monoclinic Zr2P4O11F6 (C2/m)
functional: HSE06 hybrid DFT
calculated VBM–CBM gap: 6.16 eV

trigonal LiYZn2S4 (P-3m1)
functional: HSE06 hybrid DFT
calculated VBM–CBM gap: 2.91 eV

cubic Ca3YFe4Sn12 (Pm-3n)
functional: r2SCAN meta-GGA
calculated VBM–CBM gap: 0.00 eV

monoclinic holmium orthoniobate (P2/c)
functional: r2SCAN meta-GGA
remark: 4f levels left out
calculated VBM–CBM gap: 3.88 eV
observed: HoNbO4 (monoclinic fergusonite, C2/c): band gap = 4.9 eV (powder, 300 K, diffuse reflectance)

orthorhombic lithium indium disulfide (Pnnm)
functional: HSE06 with spin-orbit coupling
calculated VBM–CBM gap: 2.02 eV
observed: LiInS2 (Pna21): band gap = 3.56 eV (295 K, optical transmittance)

hexagonal Co3AuO6 (P6_3/mmc)
functional: r2SCAN+U
calculated VBM–CBM gap: 0.00 eV

triclinic Na4MoSe5 (P-1)
functional: r2SCAN meta-GGA
calculated VBM–CBM gap: 0.00 eV

cubic TaCo6Zn (Fm-3m)
functional: r2SCAN meta-GGA
calculated VBM–CBM gap: 0.00 eV

hexagonal CsVF3 (P6_3/mmc)
functional: HSE06 hybrid DFT
calculated VBM–CBM gap: 3.95 eV

La2CuTi4O12 (Cmmm)
functional: HSE06 hybrid DFT
calculated VBM–CBM gap: 2.12 eV

orthorhombic MgCoCu (Imma)
functional: r2SCAN meta-GGA
calculated VBM–CBM gap: 0.00 eV

ScNbOSe3 (Pnma)
functional: r2SCAN+rVV10
calculated VBM–CBM gap: 0.00 eV

orthorhombic MnCuGa (Imma)
functional: r2SCAN meta-GGA
calculated VBM–CBM gap: 0.00 eV

tetragonal BeHgGe2As4 (I-42m)
functional: r2SCAN meta-GGA
calculated VBM–CBM gap: 0.00 eV

rhombohedral magnesium thioaluminate (R-3m)
functional: r2SCANh
calculated VBM–CBM gap: 3.09 eV
observed: MgAl2S4 (Pnma): band gap = 4.33 eV (single crystal, 13 K, optical absorption)

orthorhombic ErH2(BH4) (Pban)
functional: HSE06+D3
remark: 4f levels left out
calculated VBM–CBM gap: 0.89 eV